crystal & space group & system & functional & remark & result & observed \\
\hline
B20 MnSi & P2$_1$3 & uniaxial strain ∥ [110]: +2.4% & DFT (PBEsol) & - & mean atomic volume 11.3 Å3/atom & unstrained MnSi (P213): volume = 11.82 Å³/atom (diffraction) \\
cubic Hg$_3$NF$_3$ & Pm-3m & - & DFT-LDA & - & mean density of states in a window of roughly ±0.2 eV centred on E$_F$ 0.112 states/eV per atom; modulus of rigidity (Hill average) 19.23 GPa; modulus of elasticity (Hill average) 54.60 GPa; single-crystal elastic constant C11 166.0 GPa; single-crystal elastic constant C12 87.27 GPa; single-crystal elastic constant C44 11.36 GPa & - \\
monoclinic LaTaO$_4$ & P2/c & - & MACE-MPA-0+D3(BJ) (machine-learned potential) & - & mean atomic volume 13.8 Å3/atom & LaTaO4 (Cmc21): volume = 13.61 Å³/atom (diffraction) \\
cubic PdSe$_2$ & Pa-3 & +1.5% (110) biaxial strain & r2SCAN meta-GGA & - & volumetric mass density 7.155 g/cm3; nearest-neighbor distance averaged over all atoms 2.462 angstrom; minimum distance from Pd to its nearest neighbors 2.596 angstrom; longest Pd bond length in the first coordination shell 2.660 angstrom; out-of-plane strain ε$_⊥$ for the (110) orientation -1.827 % & unstrained PdSe2 (distorted pyrite-type orthorhombic, Pbca): density = 6.77 g/cm³ \\
cubic CdO & Fm-3m & - & HSE06 hybrid DFT & - & theoretical smallest direct gap 2.229 eV & smallest direct gap = 2.27 eV (cubic) \\
trigonal In$_2$AlPAs$_2$ & P3m1 & - & PET-OMAD-S (machine-learned potential) & - & frequency of the lowest Γ-point optical mode (negative values denote imaginary frequencies) 43.29 cm-1 & - \\
rhombohedral Li$_4$AgCuBi$_2$ & R3m & - & DFT (PBE) & - & lattice constant a 4.734 angstrom; unit-cell edge length c 23.18 angstrom; volumetric mass density 6.833 g/cm3; nearest-neighbor distance averaged over all atoms 2.845 angstrom & - \\
K2BaMgP2O8 & P-3m1 & -0.5% biaxial strain in the (0001) plane & PET-OMat-S+D3(BJ) (machine-learned potential) & - & energy relative to the unstrained structure 0.451 meV atom⁻¹; avg. in-plane stress (+ = tension) -1.105 GPa & - \\
monoclinic Hg$_2$ZnTe$_3$ & C2 & - & r2SCAN+D3(BJ) & doubtful & ⟨ε$_∞$⟩ 11.14; long-wavelength refractive index n$_∞$ averaged over polarisation directions 3.338 & - \\
tetragonal ordered Hf$_{0.5}$Zr$_{0.5}$O$_2$ & P-4m2 & -1% (001) biaxial strain & GW (G0W0@LDA) & - & theoretical smallest direct gap 6.240 eV & - \\
wurtzite Si$_{0.5}$Ge$_{0.5}$ & P6$_3$mc & - & DFT (PBE) & - & elastic-constant Debye temperature T$_D$ 448.8 K & - \\
L12 ScAl$_3$ & - & -0.75% (001) biaxial strain & DFT (PBE) & - & mean density of states in a window of roughly ±0.2 eV centred on E$_F$ 0.324 states/eV per atom; avg. Fermi velocity v$_F$ 7.223 10⁵ m/s; energy relative to the unstrained structure 1.242 meV atom⁻¹; avg. in-plane stress (+ = tension) -1.543 GPa & - \\
LiBO2 & P21/c & -2.25% uniaxial strain along [001], other dimensions held & DFT (PBEsol) & - & electron band mass 0.62 m_0 & - \\
monoclinic GeO$_2$ & C2/c & -0.5% (001) biaxial strain & DFT (PBEsol) & - & theoretical smallest direct gap 3.635 eV & unstrained GeO2 (rutile, P42/mnm): band gap = 4.68 eV (10 K, optical absorption) \\
trigonal GeBi$_3$SbTe$_7$ & P3m1 & - & rev-vdW-DF2 & - & electron band mass 0.12 m_0 & - \\
tetragonal NbNi$_9$Ga$_2$ & P4/mmm & +1% (001) biaxial strain & PET-OMat-S (machine-learned potential) & - & mean atomic volume 11.8 Å3/atom & - \\
tetragonal ordered Cd$_{1.5}$Hg$_{1.5}$P$_2$ & P-42m & - & PET-OMat-S (machine-learned potential) & - & mean atomic volume 25.3 Å3/atom & - \\
cubic Rb$_2$SeBr$_6$ & Fm-3m & - & DFT (PBEsol) & - & modulus of rigidity (Hill average) 7.21 GPa; modulus of elasticity (Hill average) 18.39 GPa; single-crystal elastic constant C11 20.54 GPa; single-crystal elastic constant C12 10.31 GPa; single-crystal elastic constant C44 9.07 GPa & - \\
orthorhombic SnSi$_5$Ge$_6$ & Pmm2 & uniaxial strain ∥ [010]: +0.75% & DFT (PBEsol) & - & lattice constant a 3.988 angstrom; lattice parameter b 12.09 angstrom; unit-cell edge length c 5.615 angstrom; volumetric mass density 4.263 g/cm3; nearest-neighbor distance averaged over all atoms 2.425 angstrom; minimum distance from Ge to its nearest neighbors 2.398 angstrom & - \\
Ta3W4Ag & Pm & - & SevenNet-0 (machine-learned potential) & - & modulus of rigidity (Hill average) 38.69 GPa; modulus of elasticity (Hill average) 110.2 GPa; VRH Poisson's ratio 0.424; polycrystalline longitudinal sound velocity 4.168 km/s; speed of sound (shear waves, polycrystal) 1.510 km/s; elastic-constant Debye temperature T$_D$ 198.8 K & - \\
tetragonal CaCdSn$_2$ & P4/mmm & - & PET-OMat-S (machine-learned potential) & - & bulk modulus B 41 GPa & - \\
orthorhombic AlSc$_2$N$_3$ & Immm & uniaxial strain ∥ [001]: +0.5% & DFT (PBE) & - & mean atomic volume 10.6 Å3/atom & - \\
monoclinic AlTaO$_4$ & C2/m & ε$_{biax}$ = -3.6% in the (001) plane, all other strains zero & PBE0@PBE & - & theoretical energy band gap 6.80 eV & - \\
orthorhombic ordered Mg$_{0.25}$Zn$_{0.75}$O & Pmm2 & - & HSE06@PBE & - & theoretical energy band gap 2.90 eV & Mg0.25Zn0.75O (alloy, P63mc): band gap = 3.83 eV (film, optical absorption) \\